According to hybrid DFT (HSE06), SrCaYRuO6 [Pc] has a calculated smallest direct gap of 2.83 eV.
At the hybrid DFT (HSE06) level, Ni(BF₄)F [#15] shows a calculated smallest direct gap of 5.81 eV.
In experiments on LuTaO4 (phase not stated), the density is 9.75 g/cm³. According to hybrid DFT (HSE06), LuTaO₄ [#13] has a calculated smallest direct gap of 6.16 eV, a density ρ of 9.39 g/cm^3 and an energy relative to competing phases of -60 meV atom⁻¹.
According to r2SCANh, NaAu₃O₄ [#14] has a calculated smallest direct gap of 1.59 eV, a density ρ of 9.91 g/cm^3 and an energy relative to competing phases of 11 meV atom⁻¹.
In the lab, Ba3Y4O9 (R3) shows a band gap of 5.59 eV (powder, diffuse reflectance). At the hybrid DFT (HSE06) level, Ba₃Y₄O₉ [#146] shows a calculated smallest direct gap of 5.12 eV.
Experimentally, InSe (R3m) has a smallest direct gap of 1.35 eV (rhombohedral) and a band gap of 1.25 eV (γ, single crystal, 298 K, PL peak energy, exfoliated multilayer flake about 20 nm thick, photoluminescence). At the hybrid DFT (HSE06) level, γ-InSe [#160] shows a calculated smallest direct gap of 1.15 eV and a calculated band gap in the presence of spin-orbit coupling of 1.12 eV.
At the hybrid DFT (HSE06) level, Cd₂Sb₂AsCl [#15] shows a calculated smallest direct gap of 1.42 eV.
According to hybrid DFT (HSE06), TlAg6F12 [R-3] has a calculated smallest direct gap of 0.34 eV.
At the hybrid DFT (HSE06) level, Pb₅Bi₂Te₈ [#164] shows a calculated smallest direct gap of 0.95 eV.
At the hybrid DFT (HSE06) level, Ga4SnO8 [C2/m] shows a calculated smallest direct gap of 4.10 eV, a calculated band gap in the presence of spin-orbit coupling of 4.06 eV, a density ρ of 5.81 g/cm^3 and an energy relative to competing phases of 2 meV atom⁻¹.
At the r2SCANh level, Li2NiO2F [C2/m] shows a calculated smallest direct gap of 2.02 eV, a density ρ of 4.20 g/cm^3 and an energy relative to competing phases of 3 meV atom⁻¹.
Experimentally, GaCl2 (Pnna) has a density of 2.74 g/cm³. At the HSE06+D3 level, GaCl₂ [#52] shows a calculated smallest direct gap of 4.81 eV, a density ρ of 2.86 g/cm^3 and an energy relative to competing phases of -25 meV atom⁻¹.
Measurements on V5O9 (P-1) find a band gap of 0.2 eV. According to hybrid DFT (HSE06), Magnéli phase V5O9 [P-1] has a calculated smallest direct gap of 0.88 eV.
According to DFT (r2SCAN), Ac₆IrO₁₂ [#148] has a calculated smallest direct gap of 1.37 eV.
At the hybrid DFT (HSE06) level, K₃ScV₂O₈ [#164] shows a calculated smallest direct gap of 4.80 eV.
According to hybrid DFT (HSE06), Ruddlesden-Popper Ba₂ZrO₄ has a calculated smallest direct gap of 4.78 eV.
According to r2SCAN+U, pyrochlore Lu2V2O7 [Fd-3m] has a calculated smallest direct gap of 0.87 eV.
At the hybrid DFT (HSE06) level, ordered Ba₀.₅Sr₀.₅O₂ [#12] shows a calculated smallest direct gap of 4.71 eV.
At the hybrid DFT (HSE06) level, InSe₃ [#1] shows a calculated smallest direct gap of 1.55 eV.
According to hybrid DFT (HSE06), CuGa3As2Se2 [P-4m2] has a calculated smallest direct gap of 0.97 eV.
At the r2SCANh level, Ba₃HfNb₄O₁₅ [#100] shows a calculated smallest direct gap of 3.52 eV, a calculated band gap in the presence of spin-orbit coupling of 3.50 eV, a density ρ of 6.18 g/cm^3 and an energy relative to competing phases of 25 meV atom⁻¹.
According to hybrid DFT (HSE06), TmSc(BO₃)₂ [#148] (remark: 4f levels left out) has a calculated smallest direct gap of 6.61 eV and a calculated band gap in the presence of spin-orbit coupling of 6.61 eV.
At the hybrid DFT (HSE06) level, Ga₈GeO₁₄ [#26] shows a calculated smallest direct gap of 3.39 eV and a calculated band gap in the presence of spin-orbit coupling of 3.38 eV.
According to hybrid DFT (HSE06), Sr₂GaSbO₆ [#87] has a calculated smallest direct gap of 3.34 eV.
According to hybrid DFT (HSE06), BiGeTe₃ [#162] has a calculated smallest direct gap of 0.76 eV.
As measured, Sn3N4 (Fd-3m) has a band gap of 1.6 eV (powder, soft X-ray absorption and emission spectroscopy) and a density of 7.42 g/cm³ (γ, spinel). According to r2SCANh, spinel Sn₃N₄ [#227] has a calculated smallest direct gap of 1.69 eV and a density ρ of 7.51 g/cm^3.
At the hybrid DFT (HSE06) level, scheelite-type ZrGeO₄ shows a calculated smallest direct gap of 5.96 eV.
Experiment gives CdTiO3 (R-3) a density of 5.8 g/cm³ (ilmenite). Experiment gives CdTiO3 (R-3) a band gap of 4.03 eV (film, 174.85 nm, UV-Vis transmission). According to HSE06+D3, ilmenite CdTiO3 [R-3] has a calculated smallest direct gap of 4.85 eV, a density ρ of 6.02 g/cm^3 and an energy relative to competing phases of -29 meV atom⁻¹.
At the r2SCANh level, CaBiTaO₅ [#61] shows a calculated smallest direct gap of 4.32 eV, a calculated band gap in the presence of spin-orbit coupling of 3.98 eV, a density ρ of 7.43 g/cm^3 and an energy relative to competing phases of 31 meV atom⁻¹.
At the hybrid DFT (HSE06) level, ZrSnO₄ [#65] shows a calculated smallest direct gap of 3.89 eV and a calculated band gap in the presence of spin-orbit coupling of 3.90 eV.
At the hybrid DFT (HSE06) level, CaTi₂O₅ [#59] shows a calculated smallest direct gap of 4.91 eV, a density ρ of 3.44 g/cm^3 and an energy relative to competing phases of 11 meV atom⁻¹.
At the hybrid DFT (HSE06) level, Ba₂ZnSb₂ [#72] shows a calculated smallest direct gap of 1.01 eV, a calculated band gap in the presence of spin-orbit coupling of 0.58 eV, a density ρ of 5.37 g/cm^3 and an energy relative to competing phases of -66 meV atom⁻¹.